Relaxed structures from a DFT study of interstitial Mo in GeAsSe (Pnna)

They can include metastable forms and reference structures, such as a clean host or a free molecule. Learned potentials proposed many of the starting structures, and made any amorphous part.

A periodic cell (As16Ge16MoSe16, charge -2), relaxed in HSE06:
49
Lattice="10.1717 0 0 0 10.1885 0 0 0 11.9088" pbc="T T T"
As 4.611 4.806 0.853
Se 2.074 1.532 0.981
As 2.812 6.453 0.968
Mo 2.369 3.957 1.276
Se 0.34 8.623 1.343
Se 5.525 8.665 1.373
Se 7.21 1.669 1.554
As 9.758 4.119 1.645
As 8.004 5.785 1.652
Ge 1.329 0.088 2.768
Ge 3.919 7.652 2.82
Ge 6.333 0 2.969
Ge 9.181 7.51 2.978
Ge 6.029 4.696 3.098
Ge 8.707 2.539 3.185
Ge 3.788 3.044 3.295
Ge 1.396 4.717 3.412
As 8.084 9.206 4.414
As 2.936 9.294 4.351
As 9.821 0.782 4.46
As 4.605 0.891 4.455
Se 5.168 6.484 4.47
Se 0.538 6.592 4.57
Se 7.407 3.609 4.814
Se 2.059 3.174 5.073
Se 8.095 6.681 7.147
As 5.544 9.434 7.273
As 7.308 0.955 7.416
Se 4.626 3.457 7.398
Se 9.838 3.514 7.415
Se 2.834 6.498 7.385
As 2.143 0.949 7.586
As 0.497 9.304 7.551
Ge 6.518 7.63 8.695
Ge 8.895 5.187 8.774
Ge 6.21 2.558 8.929
Ge 3.925 0.011 8.997
Ge 3.783 5.018 8.956
Ge 1.563 7.65 9.019
Ge 8.877 10.15 9.034
Ge 0.992 2.51 9.108
As 7.245 4.278 10.348
As 5.513 6.002 10.384
As 0.331 6.062 10.438
Se 7.96 8.511 10.422
Se 3.163 8.554 10.52
Se 4.866 1.508 10.566
Se 9.676 1.495 10.636
As 2.013 4.247 10.559

A periodic cell (As16Ge16MoSe16, charge -1, net moment 3 μB), relaxed in HSE06:
49
Lattice="10.1717 0 0 0 10.1885 0 0 0 11.9088" pbc="T T T"
Se 7.262 2.026 0.851
As 4.773 4.243 1.177
Mo 4.799 1.632 1.317
Se 0.358 8.537 1.293
As 8.228 5.772 1.414
As 2.954 5.881 1.424
Se 5.206 9.107 1.41
Se 2.148 1.572 1.572
As 9.931 4.023 1.568
Ge 8.564 2.399 2.814
Ge 6.384 4.983 2.843
Ge 3.967 7.639 2.848
Ge 9.089 7.531 2.89
Ge 1.231 10.024 2.897
Ge 1.379 5.027 3.11
Ge 6.12 0.312 3.248
Ge 3.754 2.223 3.483
As 9.633 0.755 4.327
Se 5.565 6.654 4.31
Se 7.192 3.45 4.45
As 7.958 9.127 4.391
As 2.677 8.898 4.517
Se 0.299 6.552 4.563
Se 2.416 3.696 4.751
As 4.352 0.39 5.043
Se 9.796 3.533 7.209
Se 4.817 3.559 7.342
Se 3.044 6.705 7.308
Se 7.987 6.792 7.267
As 2.111 0.906 7.477
As 0.4 9.318 7.478
As 5.53 9.313 7.534
As 7.241 0.891 7.577
Ge 8.884 5.141 8.678
Ge 3.877 5.117 8.847
Ge 1.025 2.59 8.88
Ge 1.544 7.661 8.881
Ge 3.789 0.019 9.049
Ge 6.196 2.59 9.011
Ge 6.6 7.661 9.027
Ge 8.934 10.17 9.129
As 2.095 4.258 10.329
As 0.396 6.01 10.261
As 7.323 4.271 10.398
Se 9.813 1.647 10.544
Se 4.485 1.779 10.538
As 5.541 5.953 10.473
Se 2.918 8.637 10.559
Se 8.085 8.602 10.651

A periodic cell (As16Ge16MoSe16, charge +1, net moment 3 μB), relaxed in HSE06:
49
Lattice="10.1717 0 0 0 10.1885 0 0 0 11.9088" pbc="T T T"
Mo 4.654 1.728 1.217
As 4.841 4.327 1.17
Se 0.398 8.567 1.286
Se 5.136 9.036 1.264
Se 7.26 1.407 1.42
As 2.939 5.869 1.381
Se 2.071 1.648 1.456
As 8.191 5.836 1.468
As 9.846 4.053 1.603
Ge 3.924 7.619 2.819
Ge 6.377 5.046 2.938
Ge 9.215 7.521 2.921
Ge 1.268 10.094 2.853
Ge 8.629 2.522 3.089
Ge 1.387 5.014 3.1
Ge 6.293 10.085 3.068
Ge 3.733 2.346 3.394
Se 5.541 6.766 4.333
As 9.734 0.776 4.419
As 8.09 9.113 4.437
As 2.792 9.037 4.465
Se 7.125 3.515 4.598
Se 0.454 6.591 4.587
As 4.582 0.53 4.814
Se 2.368 3.635 4.756
Se 7.969 6.703 7.248
Se 9.743 3.499 7.252
Se 4.774 3.57 7.291
Se 2.974 6.71 7.27
As 2.107 0.907 7.478
As 0.387 9.324 7.49
As 5.534 9.33 7.534
As 7.244 0.916 7.554
Ge 8.874 5.12 8.726
Ge 3.836 5.133 8.789
Ge 1.003 2.579 8.908
Ge 6.176 2.627 8.946
Ge 1.504 7.648 8.88
Ge 6.605 7.652 8.96
Ge 3.771 10.176 9.036
Ge 8.913 -0.001 9.122
As 2.088 4.274 10.315
As 0.372 6.009 10.296
As 7.234 4.297 10.389
As 5.484 6.013 10.402
Se 4.482 1.78 10.461
Se 9.808 1.607 10.588
Se 2.889 8.625 10.553
Se 8.051 8.587 10.607

A periodic cell (As16Ge16MoSe16, charge +6), relaxed in HSE06 with forces of up to 0.13 eV/Å left:
49
Lattice="10.1717 0 0 0 10.1885 0 0 0 11.9088" pbc="T T T"
Mo 0.858 5.744 0.352
Se 5.555 8.586 1.067
Se 7.173 1.668 1.227
Se 0.466 8.278 1.167
Se 2.074 1.489 1.313
As 8.303 5.774 1.27
As 4.74 3.978 1.368
As 3.086 5.835 1.603
As 9.986 4.009 1.678
Ge 6.38 10.129 2.647
Ge 1.454 9.907 2.733
Ge 4.261 7.647 2.785
Ge 3.608 2.383 2.904
Ge 6.467 4.824 2.93
Ge 9.115 7.449 2.873
Ge 8.683 2.179 2.969
Ge 1.442 5.059 3.332
As 8.002 9.138 4.241
As 9.886 0.541 4.309
As 4.769 0.773 4.327
Se 5.679 6.526 4.324
As 3.12 9.128 4.349
Se 7.551 3.5 4.54
Se 0.298 6.601 4.632
Se 2.41 3.437 4.666
Se 7.752 6.637 7.172
Se 2.616 6.52 7.346
As 0.47 9.624 7.434
Se 4.569 3.567 7.462
Se 10.088 3.8 7.51
As 7.173 1.024 7.643
As 5.463 9.438 7.648
As 2.23 1.143 7.695
Ge 8.587 5.116 8.712
Ge 1.48 7.931 8.841
Ge 3.812 5.237 8.894
Ge 6.525 7.647 8.903
Ge 8.939 0.121 9.086
Ge 5.995 2.607 9.11
Ge 0.97 2.561 9.238
Ge 3.805 0.088 9.272
As 9.97 6.662 10.158
As 7.103 4.315 10.47
As 5.436 6.125 10.495
Se 8.258 8.441 10.533
As 1.994 4.451 10.577
Se 2.89 8.571 10.609
Se 9.614 1.646 10.758
Se 4.555 1.726 10.785

A periodic cell (As16Ge16MoSe16, charge +3, net moment 3 μB), relaxed in HSE06:
49
Lattice="10.1717 0 0 0 10.1885 0 0 0 11.9088" pbc="T T T"
Mo 5.056 10.187 0.004
Se 2.825 1.137 1.148
Se 0.523 8.406 1.205
Se 6.773 1.474 1.438
As 9.725 4.168 1.382
As 8.014 5.907 1.499
As 4.74 4.152 1.621
As 2.996 5.852 1.603
Se 5.598 8.309 1.669
Ge 1.482 9.976 2.648
Ge 8.696 2.48 2.817
Ge 9.234 7.538 2.876
Ge 3.757 2.4 3.014
Ge 1.227 4.925 3.051
Ge 6.378 10.044 3.139
Ge 6.415 5.039 3.183
Ge 3.947 7.409 3.237
As 9.949 0.854 4.131
Se 2.037 3.2 4.427
As 8.3 9.229 4.402
Se 7.352 3.349 4.539
As 2.857 9.18 4.516
As 4.627 0.735 4.611
Se 0.359 6.498 4.567
Se 5.525 6.554 4.763
Se 4.589 3.634 7.154
As 5.49 9.449 7.303
As 7.258 1.005 7.405
Se 9.758 3.687 7.353
Se 2.76 6.839 7.381
As 1.815 0.956 7.517
Se 8.081 6.985 7.491
As 0.166 9.33 7.787
Ge 6.167 2.778 8.68
Ge 3.699 5.148 8.735
Ge 3.739 0.141 8.776
Ge 8.889 5.26 8.869
Ge 6.361 7.787 8.902
Ge 0.884 2.648 9.043
Ge 1.417 7.705 9.105
Ge 8.636 0.21 9.271
Se 4.517 1.877 10.247
As 7.119 4.332 10.316
As 5.377 6.034 10.294
As 2.104 4.277 10.421
As 0.391 6.014 10.539
Se 3.349 8.708 10.477
Se 9.595 1.78 10.714
Se 7.291 9.051 10.77

A periodic cell (As16Ge16MoSe16, charge -2), relaxed in HSE06:
49
Lattice="10.1717 0 0 0 10.1885 0 0 0 11.9088" pbc="T T T"
Mo 1.576 4.343 0.867
As 3.12 6.294 0.988
As 9.319 4.047 1.238
As 4.514 4.312 1.22
Se 2.051 1.91 1.27
Se 5.322 8.752 1.347
As 8.002 6.081 1.448
Se 0.401 8.769 1.436
Se 7.236 1.459 1.473
Ge 1.125 0.292 2.934
Ge 6.165 5.203 2.864
Ge 3.813 7.724 2.883
Ge 3.806 2.518 2.969
Ge 9.191 7.607 2.965
Ge 6.308 10.107 2.981
Ge 8.566 2.585 3.102
Ge 1.332 4.831 3.197
As 2.802 9.376 4.394
Se 6.921 3.634 4.479
Se 5.295 6.72 4.464
As 7.994 9.129 4.483
As 4.671 0.765 4.627
As 9.568 0.838 4.627
Se 0.349 6.45 4.579
Se 2.435 3.475 4.76
Se 4.797 3.535 7.326
Se 9.852 3.501 7.326
As 2.243 0.813 7.42
Se 8.178 6.594 7.41
Se 2.951 6.676 7.363
As 0.492 9.287 7.374
As 7.281 0.894 7.507
As 5.614 9.268 7.481
Ge 3.959 5.141 8.821
Ge 1.145 2.433 8.857
Ge 6.157 2.512 8.973
Ge 8.963 4.976 8.956
Ge 1.428 7.589 9.018
Ge 6.719 7.639 8.991
Ge 3.872 10.111 9.048
Ge 9.012 10.169 9.01
As 2.284 4.071 10.271
Se 9.891 1.573 10.537
As 7.218 4.146 10.467
As 5.587 5.982 10.451
Se 4.695 1.548 10.561
As 0.544 5.693 10.58
Se 2.976 8.57 10.588
Se 8.21 8.6 10.581

A periodic cell (As16Ge16MoSe16, charge -4), relaxed in HSE06:
49
Lattice="10.1717 0 0 0 10.1885 0 0 0 11.9088" pbc="T T T"
Mo 1.707 4.323 0.956
As 2.999 6.457 0.966
As 4.483 4.531 1.055
Se 2.217 1.833 1.366
As 9.416 4.049 1.356
Se 5.39 8.728 1.401
Se 0.351 8.753 1.442
Se 7.248 1.455 1.508
As 8.009 6.047 1.478
Ge 6.108 5.213 2.837
Ge 1.174 0.256 2.934
Ge 3.837 7.701 2.901
Ge 9.172 7.591 3.005
Ge 6.299 10.122 3.044
Ge 3.929 2.617 3.069
Ge 8.563 2.58 3.144
Ge 1.363 4.804 3.285
As 2.809 9.32 4.415
Se 6.864 3.616 4.462
Se 5.292 6.699 4.51
As 8.019 9.161 4.515
As 9.618 0.845 4.622
Se 0.337 6.441 4.622
As 4.621 0.73 4.676
Se 2.332 3.359 4.85
Se 7.589 6.4 6.964
Se 9.694 3.444 7.284
Se 4.752 3.444 7.394
As 0.62 9.266 7.415
As 5.538 9.371 7.411
As 2.241 0.905 7.471
As 7.295 0.92 7.458
Se 2.949 6.649 7.476
Ge 9.128 5.455 8.636
Ge 6.523 7.545 8.741
Ge 0.998 2.482 8.838
Ge 3.926 5.063 8.894
Ge 9.023 10.093 8.902
Ge 6.314 2.597 8.984
Ge 3.909 0.041 9.067
Ge 1.389 7.524 9.177
As 2.232 3.993 10.291
As 7.445 4.353 10.267
Se 8.228 8.354 10.273
As 5.603 5.951 10.446
Se 9.845 1.445 10.515
Se 4.909 1.562 10.598
Se 3.04 8.669 10.591
As 0.6 5.599 11

A periodic cell (As16Ge16MoSe16, charge +5, net moment 1 μB), relaxed in DD-RSH-CAM:
49
Lattice="10.1717 0 0 0 10.1885 0 0 0 11.9088" pbc="T T T"
Mo 3.811 0.018 0.23
Se 0.476 8.54 1.284
Se 5.365 8.606 1.341
Se 2.208 1.513 1.398
Se 7.127 1.568 1.352
As 9.784 4.128 1.525
As 8.077 5.874 1.481
As 2.956 5.843 1.551
As 4.72 4.141 1.666
Ge 9.19 7.541 2.901
Ge 1.219 10.067 2.904
Ge 6.372 10.164 2.913
Ge 8.636 2.52 2.973
Ge 1.242 5.005 3.144
Ge 3.916 7.506 3.086
Ge 3.673 2.519 3.17
Ge 6.44 5.082 3.157
As 9.704 0.834 4.408
As 8.06 9.171 4.38
As 4.672 0.754 4.526
As 2.885 9.224 4.498
Se 2.055 3.367 4.64
Se 7.255 3.465 4.65
Se 0.387 6.631 4.61
Se 5.561 6.744 4.586
Se 4.609 3.467 7.326
Se 9.802 3.582 7.282
Se 2.955 6.808 7.317
Se 8.051 6.758 7.284
As 2.047 0.975 7.428
As 5.606 9.356 7.385
As 7.348 0.929 7.472
As 0.307 9.4 7.489
Ge 6.334 2.751 8.716
Ge 3.83 0.055 8.813
Ge 3.793 5.154 8.789
Ge 8.901 5.156 8.777
Ge 1.306 7.593 8.77
Ge 6.631 7.711 8.918
Ge 1.007 2.617 8.959
Ge 8.892 0.076 9.188
As 5.486 6.035 10.319
As 2.118 4.303 10.383
As 7.196 4.294 10.401
As 0.387 6.032 10.408
Se 4.566 1.622 10.51
Se 3.118 8.616 10.457
Se 9.806 1.664 10.645
Se 7.965 8.673 10.632

A periodic cell (As16Ge16MoSe16, charge +4, net moment 2 μB), relaxed in DD-RSH-CAM with forces of up to 0.11 eV/Å left:
49
Lattice="10.1717 0 0 0 10.1885 0 0 0 11.9088" pbc="T T T"
Mo 3.862 0.029 0.233
Se 7.158 1.528 1.317
Se 0.461 8.566 1.293
Se 2.257 1.5 1.397
Se 5.364 8.611 1.37
As 9.777 4.159 1.542
As 8.069 5.907 1.495
As 4.707 4.185 1.605
As 2.945 5.877 1.564
Ge 6.369 0.011 2.921
Ge 8.597 2.531 2.943
Ge 9.194 7.568 2.916
Ge 1.234 10.078 2.908
Ge 6.404 5.091 3.141
Ge 3.896 7.525 3.111
Ge 3.715 2.566 3.15
Ge 1.248 5.026 3.16
As 9.71 0.875 4.388
As 8.072 9.214 4.38
As 4.692 0.81 4.542
As 2.901 9.266 4.518
Se 2.077 3.37 4.624
Se 7.251 3.49 4.633
Se 0.389 6.652 4.622
Se 5.546 6.748 4.591
Se 4.633 3.453 7.325
Se 9.778 3.533 7.294
Se 8.03 6.7 7.268
Se 2.967 6.799 7.337
As 2.036 0.95 7.421
As 5.615 9.336 7.383
As 7.347 0.915 7.473
As 0.302 9.368 7.489
Ge 3.827 0.027 8.799
Ge 6.33 2.716 8.755
Ge 3.8 5.125 8.791
Ge 8.893 5.127 8.778
Ge 1.303 7.572 8.779
Ge 6.622 7.672 8.904
Ge 1.002 2.591 8.964
Ge 8.893 0.042 9.185
As 5.469 6.036 10.333
As 2.11 4.286 10.375
As 7.186 4.3 10.413
As 0.377 6.014 10.412
Se 4.546 1.634 10.462
Se 3.129 8.62 10.477
Se 9.805 1.633 10.645
Se 7.954 8.631 10.612

A periodic cell (As16Ge16MoSe16, charge +3, net moment 1 μB), relaxed in DD-RSH-CAM with forces of up to 0.12 eV/Å left:
49
Lattice="10.1717 0 0 0 10.1885 0 0 0 11.9088" pbc="T T T"
Mo 3.916 0.022 0.263
Se 7.129 1.504 1.336
Se 0.46 8.584 1.315
Se 2.273 1.52 1.372
Se 5.397 8.56 1.414
As 9.744 4.167 1.532
As 8.06 5.938 1.528
As 4.713 4.195 1.594
As 2.942 5.878 1.564
Ge 8.571 2.538 2.94
Ge 9.2 7.594 2.945
Ge 1.244 10.133 2.891
Ge 6.378 10.15 2.941
Ge 3.71 2.559 3.115
Ge 1.233 5.022 3.143
Ge 3.894 7.538 3.106
Ge 6.382 5.115 3.156
As 9.72 0.91 4.385
As 8.098 9.236 4.425
As 4.687 0.808 4.526
As 2.888 9.281 4.51
Se 2.083 3.378 4.603
Se 7.235 3.502 4.633
Se 0.397 6.643 4.628
Se 5.497 6.732 4.63
Se 4.668 3.481 7.323
Se 9.786 3.534 7.296
Se 8.027 6.684 7.272
As 5.633 9.336 7.333
As 2.007 0.929 7.366
Se 2.942 6.783 7.351
As 7.326 0.943 7.488
As 0.315 9.32 7.498
Ge 3.822 0.021 8.723
Ge 3.8 5.119 8.797
Ge 8.896 5.117 8.784
Ge 1.027 2.576 8.944
Ge 6.248 2.657 8.859
Ge 1.379 7.624 8.885
Ge 6.608 7.673 8.886
Ge 8.896 0.041 9.156
As 5.48 6.029 10.331
Se 4.465 1.632 10.387
As 2.115 4.266 10.384
As 7.196 4.289 10.418
As 0.386 5.998 10.412
Se 3.209 8.631 10.434
Se 9.824 1.616 10.625
Se 7.941 8.644 10.59

A periodic cell (As16Ge16MoSe16, charge +3, net moment 3 μB), relaxed in DD-RSH-CAM:
49
Lattice="10.1717 0 0 0 10.1885 0 0 0 11.9088" pbc="T T T"
Mo 4.964 0.026 0.024
Se 2.76 1.154 1.128
Se 0.527 8.374 1.248
Se 7.022 1.285 1.357
As 9.682 4.122 1.44
As 8.009 5.897 1.534
As 4.75 4.151 1.595
As 2.963 5.813 1.589
Se 5.544 8.274 1.617
Ge 1.438 9.999 2.667
Ge 8.602 2.473 2.888
Ge 9.259 7.49 2.93
Ge 3.771 2.383 2.974
Ge 1.224 4.87 3.073
Ge 6.415 9.957 3.09
Ge 6.38 5.045 3.206
Ge 3.899 7.405 3.214
As 9.905 0.847 4.18
Se 2.071 3.145 4.432
As 8.29 9.178 4.438
As 2.871 9.211 4.505
As 4.68 0.729 4.559
Se 7.255 3.354 4.599
Se 0.387 6.443 4.607
Se 5.472 6.576 4.76
Se 4.607 3.658 7.148
Se 9.762 3.727 7.339
As 5.52 9.476 7.287
As 7.285 1.037 7.398
Se 2.77 6.872 7.389
As 1.816 0.976 7.5
Se 8.098 7.013 7.48
As 0.158 9.348 7.769
Ge 3.757 0.18 8.748
Ge 6.181 2.803 8.681
Ge 3.713 5.17 8.731
Ge 8.895 5.289 8.867
Ge 6.381 7.811 8.901
Ge 0.888 2.678 9.024
Ge 1.407 7.734 9.1
Ge 8.639 0.229 9.278
Se 4.509 1.908 10.245
As 7.134 4.35 10.326
As 5.394 6.054 10.293
As 2.114 4.297 10.417
Se 3.396 8.718 10.439
As 0.399 6.035 10.544
Se 9.609 1.802 10.709
Se 7.275 9.084 10.775

A periodic cell (As16Ge16MoSe16, charge +2, net moment 2 μB), relaxed in DD-RSH-CAM with forces of up to 0.11 eV/Å left:
49
Lattice="10.1717 0 0 0 10.1885 0 0 0 11.9088" pbc="T T T"
Se 7.454 1.419 1.076
Se 5.226 8.838 1.126
Mo 4.818 1.296 1.299
Se 0.491 8.494 1.299
Se 2.225 1.615 1.403
As 9.822 4.167 1.544
As 2.956 5.833 1.484
As 8.096 5.893 1.479
As 4.683 4.087 1.708
Ge 6.475 10.096 2.721
Ge 1.295 10.106 2.819
Ge 8.656 2.49 2.908
Ge 3.99 7.632 2.868
Ge 9.191 7.569 2.917
Ge 6.442 5.067 3.116
Ge 1.259 5.087 3.181
Ge 3.506 2.586 3.277
As 4.713 0.765 4.38
As 9.767 0.83 4.353
As 2.927 9.219 4.406
As 8.062 9.226 4.355
Se 5.53 6.769 4.458
Se 7.223 3.39 4.556
Se 0.357 6.675 4.654
Se 2.041 3.56 4.803
Se 2.939 6.689 7.228
Se 9.685 3.464 7.304
Se 7.882 6.667 7.254
Se 4.732 3.44 7.39
As 2.155 0.925 7.523
As 0.403 9.365 7.468
As 7.25 0.939 7.631
As 5.501 9.393 7.581
Ge 8.833 5.118 8.744
Ge 3.794 5.12 8.754
Ge 1.496 7.657 8.838
Ge 1.012 2.591 8.926
Ge 6.572 7.67 8.956
Ge 3.777 0.019 9.143
Ge 6.169 2.597 9.072
Ge 8.954 10.187 9.147
As 2.072 4.303 10.322
As 0.355 6.036 10.27
As 7.189 4.343 10.441
As 5.417 6.028 10.366
Se 9.883 1.577 10.623
Se 4.477 1.78 10.649
Se 2.872 8.579 10.553
Se 8.046 8.567 10.586

A periodic cell (As16Ge16MoSe16, charge +1, net moment 1 μB), relaxed in DD-RSH-CAM:
49
Lattice="10.1717 0 0 0 10.1885 0 0 0 11.9088" pbc="T T T"
Se 5.229 8.878 1.106
Se 7.461 1.41 1.151
Se 0.427 8.458 1.309
Mo 4.796 1.353 1.396
Se 2.133 1.529 1.365
As 2.99 5.787 1.444
As 4.806 4.094 1.465
As 8.152 5.836 1.501
As 9.869 4.105 1.584
Ge 6.449 10.088 2.737
Ge 4.007 7.6 2.8
Ge 1.254 10.053 2.826
Ge 8.668 2.467 2.961
Ge 6.425 5.005 3.047
Ge 9.177 7.52 2.959
Ge 3.523 2.548 3.113
Ge 1.318 5.094 3.157
As 4.667 0.721 4.375
As 9.745 0.77 4.387
Se 5.553 6.734 4.391
As 2.914 9.139 4.367
As 8.027 9.179 4.381
Se 7.219 3.403 4.577
Se 2.256 3.604 4.74
Se 0.388 6.638 4.669
Se 9.717 3.516 7.264
Se 2.963 6.721 7.266
Se 7.866 6.704 7.255
Se 4.73 3.481 7.405
As 2.156 0.948 7.534
As 0.407 9.387 7.484
As 7.205 0.958 7.639
As 5.462 9.41 7.607
Ge 8.828 5.14 8.727
Ge 3.793 5.141 8.799
Ge 0.998 2.622 8.916
Ge 1.498 7.687 8.87
Ge 6.559 7.695 8.973
Ge 8.93 0.026 9.14
Ge 6.145 2.618 9.107
Ge 3.757 0.061 9.194
As 2.047 4.317 10.345
As 0.338 6.054 10.277
As 5.436 6.043 10.401
As 7.21 4.357 10.453
Se 9.822 1.643 10.6
Se 2.845 8.618 10.605
Se 8.042 8.596 10.596
Se 4.46 1.818 10.694

A periodic cell (As16Ge16MoSe16, net moment 2 μB), relaxed in DD-RSH-CAM:
49
Lattice="10.1717 0 0 0 10.1885 0 0 0 11.9088" pbc="T T T"
Se 7.34 1.785 0.934
As 4.814 4.2 1.241
Se 0.385 8.546 1.245
Mo 4.853 1.552 1.408
As 2.993 5.85 1.426
As 8.184 5.808 1.385
Se 5.206 9.02 1.383
Se 2.201 1.557 1.537
As 9.925 4.09 1.509
Ge 8.636 2.454 2.799
Ge 9.074 7.585 2.826
Ge 6.406 4.992 2.898
Ge 3.974 7.597 2.884
Ge 1.256 10.02 2.859
Ge 1.349 5.066 3.096
Ge 6.007 0.209 3.234
Ge 3.695 2.231 3.483
As 9.698 0.829 4.304
As 7.953 9.262 4.315
Se 5.567 6.649 4.368
Se 7.237 3.415 4.456
Se 0.26 6.609 4.538
As 2.654 8.879 4.521
Se 2.343 3.687 4.741
As 4.319 0.417 5.064
Se 9.776 3.521 7.222
Se 4.787 3.536 7.344
Se 3.023 6.71 7.276
Se 7.954 6.761 7.269
As 2.129 0.923 7.484
As 0.402 9.344 7.472
As 7.244 0.913 7.587
As 5.532 9.327 7.559
Ge 8.878 5.134 8.689
Ge 3.864 5.134 8.818
Ge 1.03 2.608 8.889
Ge 1.534 7.664 8.859
Ge 6.184 2.603 9.017
Ge 6.61 7.67 9.028
Ge 3.79 0.022 9.075
Ge 8.942 0.001 9.138
As 2.097 4.289 10.328
As 0.384 6.028 10.263
As 7.294 4.29 10.403
As 5.519 5.979 10.45
Se 9.838 1.65 10.562
Se 4.529 1.748 10.574
Se 2.904 8.623 10.552
Se 8.097 8.6 10.644

A periodic cell (As16Ge16MoSe16, charge -1, net moment 1 μB), relaxed in DD-RSH-CAM with forces of up to 0.11 eV/Å left:
49
Lattice="10.1717 0 0 0 10.1885 0 0 0 11.9088" pbc="T T T"
Se 7.314 1.96 0.916
As 4.84 4.2 1.131
Se 0.346 8.569 1.268
Se 5.192 9.005 1.325
Mo 4.867 1.541 1.382
As 3.008 5.845 1.415
As 8.202 5.786 1.407
Se 2.186 1.539 1.531
As 9.939 4.066 1.541
Ge 8.63 2.435 2.82
Ge 9.058 7.576 2.85
Ge 6.38 4.961 2.861
Ge 3.987 7.605 2.85
Ge 1.243 10.035 2.879
Ge 1.384 5.056 3.092
Ge 5.943 0.232 3.209
Ge 3.745 2.189 3.444
As 9.67 0.803 4.333
Se 5.577 6.643 4.336
As 7.89 9.253 4.304
Se 7.213 3.413 4.458
Se 0.273 6.591 4.537
As 2.654 8.861 4.503
Se 2.41 3.679 4.716
As 4.305 0.403 5.081
Se 9.788 3.54 7.208
Se 3.029 6.688 7.29
Se 7.984 6.814 7.255
Se 4.765 3.498 7.401
As 2.136 0.923 7.489
As 0.41 9.34 7.468
As 7.232 0.927 7.6
As 5.52 9.337 7.563
Ge 8.879 5.157 8.666
Ge 1.024 2.612 8.883
Ge 3.864 5.128 8.856
Ge 1.544 7.664 8.865
Ge 6.604 7.675 9.024
Ge 3.797 0.045 9.101
Ge 6.183 2.589 9.076
Ge 8.941 10.187 9.128
As 2.084 4.28 10.347
As 0.383 6.029 10.261
As 7.319 4.312 10.398
Se 9.816 1.662 10.548
As 5.531 5.982 10.475
Se 2.913 8.62 10.556
Se 8.1 8.607 10.642
Se 4.567 1.715 10.668

A periodic cell (As16Ge16MoSe16, charge -2, net moment 2 μB), relaxed in DD-RSH-CAM:
49
Lattice="10.1717 0 0 0 10.1885 0 0 0 11.9088" pbc="T T T"
As 4.62 4.778 0.797
As 2.854 6.439 1.01
Se 2.277 1.372 1.066
Mo 2.322 3.916 1.275
Se 0.236 8.641 1.32
Se 5.585 8.614 1.392
Se 7.174 1.667 1.568
As 9.736 4.091 1.714
As 7.97 5.752 1.665
Ge 1.274 0.048 2.749
Ge 3.963 7.629 2.828
Ge 9.125 7.52 2.983
Ge 6.318 10.179 2.983
Ge 6.004 4.662 3.101
Ge 8.655 2.523 3.214
Ge 3.825 2.985 3.23
Ge 1.355 4.801 3.386
As 2.908 9.262 4.335
As 8.066 9.221 4.446
As 9.814 0.788 4.479
As 4.578 0.868 4.468
Se 5.146 6.434 4.495
Se 0.519 6.652 4.574
Se 7.382 3.614 4.846
Se 2.04 3.174 4.964
Se 8.108 6.722 7.119
As 5.557 9.447 7.274
As 7.323 0.968 7.41
Se 4.627 3.474 7.396
Se 9.874 3.539 7.4
Se 2.855 6.536 7.38
As 0.518 9.346 7.54
As 2.177 0.989 7.587
Ge 8.896 5.216 8.736
Ge 6.507 7.619 8.691
Ge 6.214 2.567 8.921
Ge 3.796 5.047 8.95
Ge 3.943 0.014 9.011
Ge 1.575 7.686 9.011
Ge 8.888 10.163 9.037
Ge 0.99 2.526 9.113
As 7.274 4.279 10.325
As 5.517 5.971 10.438
As 0.309 6.111 10.414
Se 7.972 8.513 10.41
As 1.989 4.305 10.515
Se 3.168 8.559 10.54
Se 4.894 1.514 10.576
Se 9.697 1.499 10.648

A periodic cell (As16Ge16MoSe16, charge -3, net moment 1 μB), relaxed in DD-RSH-CAM:
49
Lattice="10.1717 0 0 0 10.1885 0 0 0 11.9088" pbc="T T T"
As 4.636 4.828 0.806
Se 2.075 1.462 0.983
As 2.855 6.485 0.96
Mo 2.35 3.989 1.25
Se 0.259 8.67 1.346
Se 5.569 8.66 1.407
Se 7.217 1.67 1.586
As 9.748 4.105 1.7
As 7.983 5.766 1.7
Ge 1.317 0.097 2.76
Ge 3.943 7.646 2.826
Ge 6.336 0.01 3.004
Ge 9.156 7.529 2.998
Ge 5.998 4.649 3.115
Ge 8.693 2.541 3.231
Ge 3.733 3.033 3.198
Ge 1.385 4.762 3.385
As 2.944 9.305 4.35
As 4.582 0.94 4.444
As 9.829 0.784 4.489
Se 5.154 6.456 4.491
As 8.077 9.218 4.466
Se 0.554 6.636 4.565
Se 7.399 3.618 4.86
Se 2.065 3.208 5.04
Se 8.151 6.726 7.117
As 5.562 9.461 7.213
As 7.327 0.975 7.394
Se 4.636 3.481 7.41
Se 9.84 3.511 7.412
Se 2.848 6.479 7.41
As 0.505 9.286 7.532
As 2.137 0.946 7.562
Ge 6.452 7.581 8.639
Ge 8.899 5.212 8.748
Ge 6.225 2.558 8.922
Ge 3.941 0.003 8.954
Ge 3.788 5.01 9.005
Ge 1.577 7.651 9.029
Ge 8.867 10.126 9.01
Ge 0.994 2.5 9.103
As 7.291 4.256 10.342
As 0.326 6.067 10.44
Se 7.908 8.497 10.374
Se 4.866 1.504 10.544
As 5.513 5.924 10.5
Se 3.2 8.552 10.51
Se 9.708 1.431 10.626
As 1.997 4.243 10.58
